Computed values

Experiment gives K3B6O10Br (R3m) a = 10.115, c = 8.859 Å (single crystal). With HSE06, we obtain for K$_{3}$B$_{6}$O$_{10}$Br in R3m a unit-cell edge length a of 10.12 Å and a c lattice constant of 8.944 Å.

With HSE06, we obtain for HfAuAg in P4/mmm (remark: doubtful: it includes the strain energy of another functional's geometry) a ΔE$_{f}$ of -0.3 eV/atom.

Calculations on Al$_{4}$ZnIr$_{5}$ in P4/mmm with GAM yield a near-Fermi-level density of states (DOS, window half-width ≈ 0.2 eV) of 0.145 states/eV per atom.

Calculations on Sn2Te5 in C2/m with SCAN (remark: doubtful: it includes the strain energy of another functional's geometry) yield a ΔE$_{f}$ of -0.1 eV/atom.

Calculations on the (010) surface of HfSb2 in Pnnm (11.2 Å film) with PBEsol yield a surface energy of 1.0 J m⁻².

With MACE-MPA-0 (machine-learned potential), we obtain for Al$_{3}$Ga$_{2}$Sb$_{4}$P in Cm a Hill shear modulus of 27.45 GPa, a Hill-averaged Young's modulus of 70.54 GPa, a maximum phonon frequency at Γ (simulation cell) of 388.6 cm-1, an alloy formation enthalpy from the Cm parent compounds Ga$_{2}$Al$_{3}$Sb$_{5}$ and Ga$_{2}$Al$_{3}$P$_{5}$ of 33.44 meV per atom, a Voigt-Reuss-Hill Poisson ratio ν$_{VRH}$ of 0.285 and an empirically estimated Vickers hardness of 4.145 GPa.

With LDA, we obtain for LiKS (11$\bar{2}$0) in P6$_{3}$/mmc (4.2 Å thick) (remark: doubtful: it includes the strain energy of another functional's geometry) a surface energy of 0.5 J m⁻².

With HSE03, we obtain for LaAuSi in P63/mmc a near-Fermi-level density of states (DOS, window half-width ≈ 0.4 eV) of 0.436 states/eV per atom.

With r2SCAN+D3(BJ), we obtain for VNbB (100) in I4/mmm (9.9 Å thick) a work function φ of 4.0 eV.

Calculations on AlPd$_{2}$Sr$_{2}$ (100) in Fdd2 (7.7 Å thick) with optB88-vdW (remark: doubtful: it includes the strain energy of another functional's geometry) yield a surface energy of 0.9 J m⁻².

With r²SCAN, we obtain for InPd$_{2}$Zr (110) in Fm$\bar{3}$m (4.6 Å thick) a near-Fermi-level density of states (DOS, window half-width ≈ 0.2 eV) of 0.725 states/eV per atom.

With r²SCAN, we obtain for AgRb$_{2}$Cl$_{7}$ in C2/m an average volume per atom of 30 Å³ per atom.

Calculations on a neutral Mg vacancy in MgAg2GeS4 in Pmn21 (32-atom cell) with HSE06 yield a calculated largest energy gap near the Fermi level of 2.150 eV and a calculated E$_{LUMO}$ − E$_{HOMO}$ of 0.000 eV.

Calculations on NiCo$_{4}$ (001) in Immm (6.1 Å thick) with r²SCAN yield a near-Fermi-level density of states (DOS, window half-width ≈ 0.2 eV) of 0.870 states/eV per atom, a near-E$_{F}$ spin polarization of -71.96 % and a max. atomic spin moment m$_{s}$ of 1.955 Bohr magnetons.

With PBEsol, we obtain for L10 RhV (101) (10.8 Å thick) (remark: doubtful: the cells may differ in a second way, such as a distortion that only some of them made, so their differences needn't come from the stated change) a surface energy of 2.5 J m⁻².

In the lab, MnB2 (P6/mmm) shows a volume of 7.93 Å³/atom (diffraction). With r²SCAN, we obtain for MnB$_{2}$ in C2/m an average volume per atom of 8 Å³ per atom.